Simulation summary

PbSiP2 in P3m1 by PBE+D3(BJ) -> calculated density 4.861 g/cc, avg. NN distance rNN 2.350 Å, a-axis lattice constant 3.724 Å, unit-cell edge length c 8.453 Å, mean first-shell distance at the P site 2.311 Å
CsRbAgAsCl6 in F-43m by MACE-MPA-0 (machine-learned potential) (remark: without LO-TO splitting) -> highest optical phonon frequency at Γ 258 cm-1
SnPtS4 in P2/m by PBE+D3(BJ) -> formation energy from the elements -0.51 eV/atom
Pb2STe in C2 by revPBE (remark: doubtful: it includes the strain energy of another functional's geometry) -> configurational energy (C2/m ordering taken as zero) 1.226 meV atom⁻¹
SbTaF8 in P2/m by DFT-LDA -> reciprocal of the direction-averaged inverse hole effective mass 1.328 mₑ
ZrTiSn2S8, two-dimensional crystal, +0.75% biaxial strain in its plane by r2SCAN meta-GGA -> CBM depth below vacuum 5.79 eV
Ca2LaNbO6 in Pmm2 by DFT (PBEsol) (remark: doubtful) -> reciprocal of the direction-averaged inverse hole effective mass 2.886 mₑ
C15 MgZn2, started as R32 by r2SCAN meta-GGA -> mean density of states in a window of roughly ±0.2 eV centred on EF 0.207 states/eV per atom
HfSiC2 in P63mc, +0.8% biaxial strain in the (0001) plane by SevenNet-0 (machine-learned potential) -> cell volume per atom 12.9 Å³ per atom
MgGePb2N4 in Aem2 by PET-OMat-S (machine-learned potential) -> aggregate shear-wave velocity VS 1.797 km s⁻¹, Debye temperature from elastic wave velocities 241.1 K
layered Li2MnO3, +0.75% uniaxial strain along [100] by MACE-MPA-0 (machine-learned potential) (remark: not the ground state) -> cell volume per atom 8.7 Å³ per atom; vs experiment: unstrained Li2MnO3 (C2/m): volume 8.24 Å³/atom (diffraction)
monoclinic InSe in C2/m, +2.25% biaxial strain in the (010) plane, other dimensions held by HSE06@PBE -> computed Eg^dir 1.481 eV; vs experiment: unstrained InSe (rhombohedral, R3m): smallest direct gap 1.35 eV
CdZnSe2 in P-4m2 by PET-MAD-S 1.6 (machine-learned potential) -> Hill-averaged shear modulus GH 21.22 GPa, Young's modulus (Voigt–Reuss–Hill average) 56.29 GPa, C11 86.68 GPa, C12 27.45 GPa, C13 46.08 GPa, C33 74.02 GPa
Hf2MoN3 in P-3m1 by DFT (PBE) -> cell volume per atom 11.2 Å³ per atom
BaCd2Sb2 in P-3m1, on the lattice of BaCd2As2 by r2SCAN meta-GGA -> bulk modulus K 81 GPa
α-GeTe in R3m by PET-OMat-S (machine-learned potential) -> formation energy from the elements -0.10 eV/atom; vs experiment: formation enthalpy -7.8 kcal/mol (298 K)